DFT results

With PBEsol, we obtain for In₂GaP₂As (space group P3m1) a volume of 24.5 Å³ per atom.

With PBE, we obtain for NaYSe2 (space group R-3m) a volume of 26.0 Å³ per atom.

Calculations on KB₂C₆ (space group Amm2) with PBE yield a volume of 14.0 Å³ per atom.

With PBE, we obtain for MgAg₄Cd₂Sn (space group R3̄m) (-1% strain applied along the [0001] axis) a volume of 19.9 Å³ per atom.

With PBEsol, we obtain for PbGe (space group F4̄3m) a volume of 31.6 Å³ per atom.

With GFN1-xTB (tight binding), we obtain for wurtzite InAs (space group P6₃mc) a volume of 28.1 Å³ per atom. As measured, InAs (F-43m) has a volume of 27.79 Å³/atom (diffraction).

With PET-MAD-S 1.6 (machine-learned potential), we obtain for Sc2In3GaN6 (space group Cm) (-2.4% biaxial strain in the (001) plane) a volume of 11.4 Å³ per atom.

With SevenNet-0 (machine-learned potential), we obtain for In3Ga2P4As (space group R3m) (+0.75% uniaxial strain along [0001]) a volume of 24.8 Å³ per atom.

Calculations on Ga₄Al₂P₅As (space group Cm) (biaxially strained by -2% in the (001) plane) with PET-MAD-S 1.6 (machine-learned potential) yield a volume of 20.2 Å³ per atom.

With MACE-MPA-0 (machine-learned potential), we obtain for GeSiO₄ (space group F4̄3m) a volume of 19.2 Å³ per atom.

Calculations on NbAs (space group I4₁md) with r2SCAN yield a volume of 17.6 Å³ per atom. Measurements on it find a volume of 17.39 Å³/atom (diffraction).

With MACE-MPA-0 (machine-learned potential), we obtain for MnAl₂Te₄ (space group Fmm2) (biaxially strained by -2.4% in the (001) plane) a volume of 31.6 Å³ per atom.